First-principles data

* CaRhAl [Pbcm]: DFT (r2SCAN) volume 20.2 Å³ per atom
* NiSc2Si [P21/m]: r2SCAN+rVV10 volume 17.3 Å³ per atom
* MoLaN3 [C2/c]: hybrid DFT (HSE06) volume 16.3 Å³ per atom
* Hf3CaN4 [P63/mmc]: DFT (r2SCAN) volume 12.2 Å³ per atom
* Sn2IF3 [C2221]: hybrid DFT (HSE06) volume 24.6 Å³ per atom [experiment: Sn2IF3 (Cmcm): volume = 22.97 Å³/atom (diffraction)]
* Hf4N [Cmce]: r2SCAN+rVV10 volume 18.3 Å³ per atom
* AlAu3Na4 [I4/mcm]: DFT (r2SCAN) volume 21.8 Å³ per atom
* zircon-type yttrium orthovanadate: r2SCANh volume 13.2 Å³ per atom [experiment: volume = 13.28 Å³/atom (diffraction)]